{"compound": "Nb-Pt compound NbPt₅", "space_group": "No. 10", "method": "HSE06 hybrid DFT", "mean atomic volume [A^3/atom]": 15}
{"compound": "La₃Y₃InGa₂Ge₃", "space_group": "No. 5", "system": "-1.5% isotropic strain within the (001) plane", "method": "DFT (PBEsol)", "mean atomic volume [A^3/atom]": 25}
{"compound": "ordered Sn₀.₀₆₂₅Ge₀.₇₅Si₀.₁₈₇₅", "space_group": "No. 156", "method": "BEEF-vdW", "mean atomic volume [A^3/atom]": 24}
{"compound": "Pd", "space_group": "Fm-3m", "system": "-1.6% uniaxial strain along [111]", "method": "BLYP", "mean atomic volume [A^3/atom]": 16, "lab value": "unstrained Pd (Fm-3m): volume = 14.71 Å³/atom (diffraction)"}
{"compound": "Zr2Co2Cu", "space_group": "Immm", "method": "EAM (force field)", "mean atomic volume [A^3/atom]": 15}
{"compound": "Ti4Ru", "space_group": "R-3m", "method": "HISS", "mean atomic volume [A^3/atom]": 16}
{"compound": "SrGa₂S₂Se₂", "space_group": "No. 66", "method": "HSE06 hybrid DFT", "mean atomic volume [A^3/atom]": 26}
{"compound": "antiperovskite La₃InO", "space_group": "No. 221", "method": "SevenNet-l3i5 (machine-learned potential)", "mean atomic volume [A^3/atom]": 27}
{"compound": "Zr6WPt", "space_group": "I4/mmm", "method": "DFT (PBEsol)", "mean atomic volume [A^3/atom]": 20}
{"compound": "Sc₂InN₃ (scandium indium nitride)", "space_group": "No. 10", "method": "r2SCAN meta-GGA", "mean atomic volume [A^3/atom]": 12}
{"compound": "Sn₆STe₅", "space_group": "No. 164", "system": "P = 3 GPa", "method": "DFT (PBEsol)", "mean atomic volume [A^3/atom]": 28}
{"compound": "Zr₂SiAsTe₂", "space_group": "No. 115", "system": "+2.25% isotropic strain within the (001) plane", "method": "r2SCAN+rVV10", "mean atomic volume [A^3/atom]": 24}
{"compound": "Al₅P₃O₃", "space_group": "No. 25", "method": "DFT-LDA", "mean atomic volume [A^3/atom]": 18}
{"compound": "ordered LiMg₀.₅Cd₀.₅As", "space_group": "No. 115", "method": "MACE-MPA-0 (machine-learned potential)", "mean atomic volume [A^3/atom]": 21}
{"compound": "SnC₃Si₆", "space_group": "No. 8", "method": "DFT (PBEsol)", "mean atomic volume [A^3/atom]": 15}
{"compound": "Rb₃In₂I₅ (rubidium indium iodide)", "space_group": "No. 12", "method": "HSE06 hybrid DFT", "mean atomic volume [A^3/atom]": 48}